DFT results

When spinel Ni2GeO4 (+2% (001) biaxial strain) is calculated with rigid-ion Morse (force field), the volume is 10 Å³/atom. As measured, TiSr2O4 (I4/mmm) has a volume of 13.58 Å³/atom (diffraction). When Ruddlesden-Popper TiSr2O4 is calculated with HSE, the volume is 14 Å³/atom.